Calculated properties

Cr6AlSi (chromium aluminum silicide) (P4/mmm) | DFT-r2SCAN (remark: doubtful) | volume 12.7 Å³ per atom
Mo3SiC (Cmcm) | PET-OMAD-S (machine-learned potential) | volume 12.8 Å³ per atom
POF (P21), +3.6% uniaxial deformation along [001] | r²SCAN+D3(BJ) | volume 15.8 Å³ per atom
ordered Nb0.75Ta0.25Co (P4/mmm) | MACE-MPA-0 (machine-learned potential) (remark: doubtful: it relaxed to a cell whose proportions differ from the given one's by over 8%) | volume 14.4 Å³ per atom
Sr-Co compound SrCo3 (R-3m) | PET-OMat-S (machine-learned potential) | volume 18.8 Å³ per atom
Hf4Ru3Co (Pmmm), +1% biaxial strain in the (001) plane | DFT-PBEsol | volume 16.3 Å³ per atom
36H-SiC | PET-MAD-S 1.6+D3(BJ) (machine-learned potential) | volume 10.2 Å³ per atom; vs experiment: volume = 10.33 Å³/atom (diffraction)
wurtzite ZnPo, +3% biaxial strain parallel to (0001) | DFT (LDA) | volume 31.5 Å³ per atom; vs experiment: unstrained ZnPo (F-43m): volume = 31.39 Å³/atom (diffraction)
C7H9NO2Se (P1), -1.2% uniaxial deformation along [001] | rVV10 | volume 9.7 Å³ per atom
AgMnTiSe4 (silver manganese titanium selenide) (Imma) | MACE-MPA-0 (machine-learned potential) | volume 23.0 Å³ per atom
Nb-Mn-Rh compound Nb2Mn3Rh (P63/mmc) | DFT-PBEsol | volume 13.3 Å³ per atom
ordered AgAl0.5In0.5O2 (P2/m) | SevenNet-0 (machine-learned potential) | volume 13.4 Å³ per atom